| crystal | space group | case | expt. | method | remark | result |
|---|---|---|---|---|---|---|
| tetragonal In3PtLa | I4mm, #107 | +2% biaxial strain in the (001) plane, other dimensions held | - | HISS | - | calculated energy gap 0.00 eV |
| rhombohedral Al3RuTa2 | R-3m, #166 | on the lattice of Hf2RuAl3 | - | DFT (LDA) | - | calculated energy gap 0.00 eV |
| monoclinic Al2Ga2As2PSb | P2, #3 | - | - | GFN1-xTB (tight binding) | - | polycrystalline longitudinal sound velocity 4.782 km/s; polycrystalline transverse sound velocity 2.489 km/s; Debye temperature (elastic) 289.3 K |
| cubic Cr7Ge | Pm-3, #200 | +1% biaxial strain in the (001) plane | - | DFT-r2SCAN | - | lowest Γ-point phonon frequency excluding acoustic modes (imaginary reported as negative) 154.9 1/cm |
| BaRh2B2 | I4/mmm | - | volume = 17.24 Å³/atom (diffraction) | vdW-DF-cx | - | average volume per atom 17.0 Å^3/atom |
| rhombohedral RhRbCs2F6 | R-3, #148 | - | - | DFT-r2SCAN | without LO-TO splitting | top zone-centre optical mode 541 1/cm |
| rhombohedral BaSe2O6 | R3, #146 | - | - | r2SCAN+D3(BJ) | - | conduction-band effective mass 1.72 m_e |
| zincblende magnesium telluride | - | - | - | PBEsol+D3(BJ) | - | energy relative to the R3m phase -1.87 meV atom⁻¹ |
| orthorhombic Zn5CaO6 | C222, #21 | - | - | DFT-r2SCAN | without LO-TO splitting | top zone-centre optical mode 552 1/cm |
| hexagonal Ga2SrP2 | P63/mmc, #194 | - | - | r2SCANh | - | calculated smallest valence-to-conduction band gap at the same k-point 1.301 eV |
| tetragonal CdLiAgSiS4 | I-4, #82 | - | - | DFT-PBEsol | - | hole effective mass m_h* harmonically averaged over directions 1.080 m_e; Voigt–Reuss–Hill shear modulus 18.98 GPa; Young's modulus (Voigt–Reuss–Hill average) 51.00 GPa; C11 74.90 GPa; C12 51.46 GPa |
| cubic Pb5Sn3Rh4 | P-43m, #215 | - | - | DFT-r2SCAN | - | average volume per atom 23.1 Å^3/atom |